DFT results

Formula & Space group & Case & Method & Remark & Highest zone-center phonon frequency [cm⁻¹] & experimental value \\
\hline
Ga2Ti2O7 & C2/m & - & SevenNet-l3i5 (machine-learned potential) & without LO-TO splitting & 872 & - \\
tetragonal TaMnGa & I4mm & - & DFT-PBEsol & without LO-TO splitting & 244 & - \\
trigonal Nb3ZrBi2P2 & P3m1 & - & DFT-PBEsol & without LO-TO splitting & 422 & - \\
tetragonal Na3CrO4 & I-42m & - & CHGNet 0.3.0 (machine-learned potential) & without LO-TO splitting & 624 & - \\
BiSeI & P21/m & - & SevenNet-0+D3(BJ) (machine-learned potential) & doubtful: it relaxed to a cell whose proportions differ from the given one's by over 8%; without LO-TO splitting & 154 & BiSeI (Pnma): highest zone-centre phonon 181 cm⁻¹ (film, Raman) \\
Ti2MoGe2 & P4/mbm & - & HSEsol & without LO-TO splitting & 355 & - \\
gamma-TiAl & P4/mmm & - & MACE-MPA-0 (machine-learned potential) & without LO-TO splitting & 273 & - \\
orthorhombic AgCuS & Cmcm & (001)-plane biaxial strain: -2% & DFT-PBEsol & without LO-TO splitting & 330 & - \\
orthorhombic In5GaSb6 & C222 & - & PET-MAD-S 1.6 (machine-learned potential) & without LO-TO splitting & 196 & - \\
Be2Zn2STe3 & R3m & - & DFT-PBEsol & without LO-TO splitting & 577 & - \\
orthorhombic Rb2PdO2 & Immm & - & DFT-r2SCAN & without LO-TO splitting & 505 & - \\
tetragonal CuTlTe2 & P-4m2 & - & BEEF-vdW & without LO-TO splitting & 138 & - \\